Calculated properties

Al2SiO5 in Pnnm, copper substituting for silicon, 1 out of 4; HSE06 hybrid DFT; unit-cell parameter a: 7.804 Å; cell length b: 7.991 Å; unit-cell parameter c: 5.594 Å; average distance from the dopant site to its 4 nearest neighbors: 1.803 Å; ΔV/V (per-atom volumes): 2.049 %
copper sulphate, nanosheet; r2SCAN meta-GGA; unit-cell parameter a: 4.738 Å; cell length b: 6.763 Å; separation of the outermost nuclei along the surface normal: 2.966 Å
Fe3VZr2 in R-3m, scandium substituting for zirconium, 1 out of 8; r2SCAN meta-GGA (remark: doubtful); unit-cell parameter a: 5.097 Å; unit-cell parameter c: 12.27 Å; average distance from the dopant site to its 16 nearest neighbors: 3.002 Å; ΔV/V (per-atom volumes): -0.183 %
ZnIr2Sr in R-3m, nickel substituting for iridium, 1 out of 16; GGA-PBEsol; unit-cell parameter a: 4.380 Å; unit-cell parameter c: 16.02 Å; average distance from the dopant site to its 7 nearest neighbors: 2.548 Å; ΔV/V (per-atom volumes): -0.927 %
ordered Hf0.5Ti0.5C in P4/nmm; r2SCAN meta-GGA; unit-cell parameter a: 3.191 Å; unit-cell parameter c: 8.957 Å
antifluorite magnesium germanide; r2SCAN meta-GGA; unit-cell parameter a: 6.367 Å; density: 3.120 g/cm³; average nearest-neighbour interatomic distance: 2.757 Å; shortest interatomic contact: 2.757 Å; vs observed: a = 6.389 Å (anti-fluorite, 298 K), density 3.08 g/cm³ (antifluorite)
InTi6Sb2 in P-62m; r2SCAN meta-GGA; unit-cell parameter a: 7.273 Å; unit-cell parameter c: 3.735 Å
SnCuPd2 in P4/mmm, lead substituting for tin, 1 out of 8; r2SCAN meta-GGA; unit-cell parameter a: 4.036 Å; unit-cell parameter c: 3.801 Å; average distance from the dopant site to its 12 nearest neighbors: 2.837 Å; ΔV/V (per-atom volumes): 0.739 %
Mg14SiSb in P-6m2, lithium substituting for magnesium (next to 10 Mg and 2 Sb), with 2.38% lithium; r2SCAN meta-GGA; unit-cell parameter a: 6.229 Å; unit-cell parameter c: 10.27 Å; average distance from the dopant site to its 12 nearest neighbors: 3.129 Å; ΔV/V (per-atom volumes): -0.396 %
PdPtTe3S, nickel substituting for platinum in a sheet, 1 out of 4; r²SCAN+rVV10; unit-cell parameter a: 3.893 Å; separation of the outermost nuclei along the surface normal: 7.944 Å; average distance from the dopant site to its 6 nearest neighbors: 2.589 Å; areal strain based on area per atom: -1.346 %
Pd3IrSc2Si4 in C222, silver substituting for palladium (4-fold site), 1 out of 9; r2SCAN meta-GGA; unit-cell parameter a: 5.528 Å; cell length b: 5.523 Å; unit-cell parameter c: 10.49 Å; average distance from the dopant site to its 4 nearest neighbors: 2.489 Å; ΔV/V (per-atom volumes): 0.602 %
Ni7Pt5 in C2/m, copper substituting for nickel (site 2 of 3), 1 out of 21; GGA-PBEsol; unit-cell parameter a: 7.372 Å; cell length b: 7.471 Å; unit-cell parameter c: 5.776 Å; average distance from the dopant site to its 12 nearest neighbors: 2.600 Å; ΔV/V (per-atom volumes): 0.163 %
Pd3SrP in Pm, selenium substituting for phosphorus, 1 out of 6; r2SCAN meta-GGA; unit-cell parameter a: 4.477 Å; cell length b: 4.425 Å; unit-cell parameter c: 4.855 Å; average distance from the dopant site to its 6 nearest neighbors: 2.504 Å; ΔV/V (per-atom volumes): 1.754 %
AuRb3I2 in I4/mmm; HSE06 hybrid DFT; unit-cell parameter a: 5.210 Å; unit-cell parameter c: 22.06 Å; density: 3.922 g/cm³; average nearest-neighbour interatomic distance: 3.644 Å; shortest interatomic contact: 3.612 Å
ZrSi2-type hafnium disilicide, gallium substituting for silicon (next to 6 Hf and 2 Si), with 2.78% gallium; r2SCAN meta-GGA; unit-cell parameter a: 3.660 Å; cell length b: 14.60 Å; unit-cell parameter c: 3.646 Å; average distance from the dopant site to its 8 nearest neighbors: 2.724 Å; ΔV/V (per-atom volumes): 0.270 %
GaRh2Hf in P4/mmm; r2SCAN meta-GGA; unit-cell parameter a: 4.186 Å; unit-cell parameter c: 3.499 Å
NiPtSr6 in P-31c, iridium substituting for platinum, 1 out of 4; r2SCAN meta-GGA; unit-cell parameter a: 7.366 Å; unit-cell parameter c: 14.20 Å; average distance from the dopant site to its 6 nearest neighbors: 2.950 Å; ΔV/V (per-atom volumes): -0.427 %
GaB3N2P2 in Cm; r²SCAN+rVV10; unit-cell parameter a: 12.03 Å; cell length b: 2.892 Å; unit-cell parameter c: 10.13 Å
AuAgBa4O6 in Cmcm; r2SCAN meta-GGA; unit-cell parameter a: 13.25 Å; cell length b: 5.809 Å; unit-cell parameter c: 11.43 Å; vs observed: a = 13.275, b = 5.782, c = 11.396 Å (diffraction, on the paper's own axes)
Al3GaLa3 in P-1, barium substituting for lanthanum (14-fold site), 1 out of 12; r2SCAN meta-GGA (remark: doubtful: the cells may differ in a second way, such as a distortion that only some of them made, so their differences needn't come from the stated change); unit-cell parameter a: 4.509 Å; cell length b: 6.340 Å; unit-cell parameter c: 14.50 Å; average distance from the dopant site to its 14 nearest neighbors: 3.585 Å; ΔV/V (per-atom volumes): 4.309 %
ZnRhMg in I4mm, silver substituting for magnesium, 1 out of 9; r2SCAN meta-GGA; unit-cell parameter a: 3.132 Å; unit-cell parameter c: 9.081 Å; average distance from the dopant site to its 14 nearest neighbors: 2.894 Å; ΔV/V (per-atom volumes): -0.314 %
cubic indium sesquioxide, gadolinium substituting for indium (site 2 of 2), 1 out of 16; GGA-PBEsol; unit-cell parameter a: 10.20 Å; average distance from the dopant site to its 6 nearest neighbors: 2.279 Å; ΔV/V (per-atom volumes): 1.121 %
Ba3SSe2 in C2/c, As substituting for S, 1 in 6; HSE06 hybrid DFT; unit-cell parameter a: 8.025 Å; cell length b: 13.99 Å; unit-cell parameter c: 8.079 Å; average distance from the dopant site to its 6 nearest neighbors: 3.334 Å; ΔV/V (per-atom volumes): 0.908 %
ordered LiIn0.5Al0.5Se2 in I-42m; r2SCAN meta-GGA; unit-cell parameter a: 5.690 Å; unit-cell parameter c: 12.08 Å